Simulation summary

With r²SCAN+rVV10, we obtain for monoclinic Sb₂OSe₂ in C2/m an E_hull of 6 meV/atom, an atomisation energy per atom of 3.44 eV atom⁻¹, a ρ_calc of 5.80 g/cm^3 and an E_form (SOC) of -0.658 eV atom⁻¹. Calculations on a (112̄0) slab of trigonal Ba₂Mg₁₂Sn₇ in P3̄ (Mg-terminated, with Sn beneath) with r²SCAN yield a WF of 3.54 eV. With r²SCAN, we obtain for a (101) slab of tetragonal ZrAu₂ in I4/mmm (Zr-terminated, with Au beneath) a WF of 3.41 eV. With r²SCAN, we obtain for a (100) slab of tetragonal Fe₅Si₂B in I4/mcm (Fe-terminated, with Si beneath) a tensile surface stress τ averaged over in-plane directions of 1.3 N/m. With HSE06, we obtain for a (100) slab of monoclinic Hf₃Sn₂S₈ in C2/m (Sn-terminated, with 4 S beneath, from the bulk band edges) an electron affinity χ of 3.57 eV. With r²SCAN, we obtain for orthorhombic Ba₂Nd₂Co₄O₁₁ in Pmmm a mean atomic volume of 12.4 Å³/atom. In experiments on Ba2Nd2Co4O11 (Pmmm), the volume is 12.16 Å³/atom (diffraction). Calculations on Sm on Ca's site in Ca4GeN4 in P21/c (site 4e at 0.05 0.08 0.38) with HSE06 (remark: 4f levels left out) yield a (0/+) thermodynamic transition level above the valence band edge of 2.43 eV and a (0/+) thermodynamic transition level below the conduction band edge of 0.02 eV. Calculations on a (100) slab of monoclinic La₅V₂O₁₂ in C2 (terminated by 2 La, with 4 O beneath, from the bulk band edges) with HSE06 yield an electron affinity χ of 0.63 eV. With r²SCAN+rVV10, we obtain for a (101̄10) slab of rhombohedral Ca₄MgSe₅ in R3̄m (Ca₄MgSe₅-terminated, with Ca₄MgSe₅ beneath, from the bulk band edges) an electron affinity χ of 2.45 eV. With r²SCAN, we obtain for the (10-11) surface of Li9Al4Sn5 in P-3m1 (ending in Li over Li and LiSn) a WF of 3.47 eV. With r²SCAN with HSE06 band edges, we obtain for the point defect Hᵢ in kesterite-type Cu₂ZnSnSe₄ (at the chemical potential limit most favorable to the defect) an E_form (EF at midgap) of 1.55 eV. With r²SCAN, we obtain for the point defect V_Fe× in hexagonal Sc₂CrFe₃ in P6₃/mmc (μ_Fe at the Fe-rich limit) a formation energy of the unrelaxed defect of 2.37 eV and a ΔM_net of -3.1 μ_B. Calculations on orthorhombic CrSCl in Pmmn with HSE06 yield a calculated electronic band gap of a single layer of 2.08 eV. Calculations on a (100) slab of monoclinic YAsP₄ in P2₁/m (Y-terminated, with As beneath, from the bulk band edges) with HSE06 yield an electron affinity χ of 4.53 eV. Calculations on a (011) slab of orthorhombic Ba₃Al₂P₄ in Pnma (Ba-terminated, with AlP beneath) with r²SCAN+rVV10 yield an E_surf of 0.85 J m-2. Calculations on the (100) surface of Ca2NiZn in P21/m (ending in Zn over Ca) with r²SCAN yield a WF of 3.30 eV. Calculations on interstitial Dy in DyPS4 in I41/acd with r²SCAN with HSE06 band edges yield a ZPL position for electron capture by a center of charge +2 of 1.63 eV, a lattice reorganization energy λ (e⁻ capture, initial q = +2) of 1.07 eV, a mean energy of the phonons coupled to electron capture by a center of charge +2 of 8 meV, a lower limit on the Huang–Rhys factor for electron capture by a center of charge +2 of 141.8 and a classical energy barrier to non-radiative electron capture by the defect in charge state +2 of 0.07 eV. Calculations on Al vacancy in Ag2InAlSe4 in I-4 with r²SCAN+rVV10 with HSE06 band edges (remark: further charges may be stable) yield a (-/0) thermodynamic transition level above the valence band edge of 0.70 eV, a (-/0) thermodynamic transition level below the conduction band edge of 0.91 eV, a (2-/-) thermodynamic transition level above the valence band edge of 1.01 eV, a (2-/-) thermodynamic transition level below the conduction band edge of 0.59 eV, a (3-/2-) thermodynamic transition level above the valence band edge of 1.44 eV and a (3-/2-) thermodynamic transition level below the conduction band edge of 0.17 eV. With r²SCAN with HSE06 band edges, we obtain for O vacancy in CaTiSiO5 in C2/c (site 4e at 0 0.07 0.25) (remark: further charges may be stable) a number of unpaired electrons (q = +2) of 0.00 and a number of unpaired electrons (q = +1) of 1. With r²SCAN+rVV10 with HSE06 band edges, we obtain for the point defect Sb_Se in monoclinic BiSe₂ in C2/m (Wyckoff 4i, at 0.42 0 0.04 in direct coordinates) (remark: further charges may be stable) a (-/+) thermodynamic transition level above the valence band edge of 0.60 eV and a (-/+) thermodynamic transition level below the conduction band edge of 0.19 eV. With r²SCAN, we obtain for Mg on Ga's site next to O on N's site in wurtzite GaN in P63mc a binding energy Eb (Mg_Ga′ + O_N• -> (Mg_Ga–O_N)×, > 0 is attractive) of 0.95 eV. With HSE06, we obtain for Te on Zn's site in Zn8TeSe7 in F-43m (site 16e at 0.62 0.62 0.62) (remark: further charges may be stable) a (+/2+) thermodynamic transition level above the valence band edge of 0.21 eV, a (+/2+) thermodynamic transition level below the conduction band edge of 1.86 eV, a (0/+) thermodynamic transition level above the valence band edge of 0.61 eV, a (0/+) thermodynamic transition level below the conduction band edge of 1.47 eV, a (-/0) thermodynamic transition level above the valence band edge of 1.82 eV and a (-/0) thermodynamic transition level below the conduction band edge of 0.25 eV. Calculations on Cu migration by the vacancy mechanism in Cu3TaTeSe3 in R3m (charge: 1, path: the easiest) with r²SCAN on a learned potential's paths yield a barrier height for migration of 1.07 eV. With HSE06, we obtain for the Nᵢ–B_Al complex in AlN a binding energy Eb (p-type limit, EF = Ev, > 0 is attractive) of 1.64 eV, a binding energy Eb (EF = Ev + Eg/2, > 0 is attractive) of 1.70 eV and a binding energy Eb (neutral defects, > 0 is attractive) of 1.74 eV.